According to DFT (PBEsol), orthorhombic ordered Cd₀.₅Hg₀.₂₅Zn₀.₂₅Te (space group Amm2) (remark: without LO-TO splitting) has a maximum zone-center phonon frequency (no LO-TO splitting) of 164 1/cm.
At the MACE-MPA-0 (machine-learned potential) level, orthorhombic Ag₃Sn ((001) in-plane biaxial strain of -2%) (remark: without LO-TO splitting) shows a maximum zone-center phonon frequency (no LO-TO splitting) of 142 1/cm.
Experimentally, MgTiO3 (R-3) has a highest zone-centre phonon of 714 cm⁻¹ (powder, 293 K, Raman spectroscopy). At the r2SCAN meta-GGA level, geikielite (MgTiO3) (space group R-3) (remark: without LO-TO splitting) shows a maximum zone-center phonon frequency (no LO-TO splitting) of 715 1/cm.
At the r2SCAN meta-GGA level, Ba2Fe2Rh2BiAs3 (space group C2) (remark: without LO-TO splitting) shows a maximum zone-center phonon frequency (no LO-TO splitting) of 282 1/cm.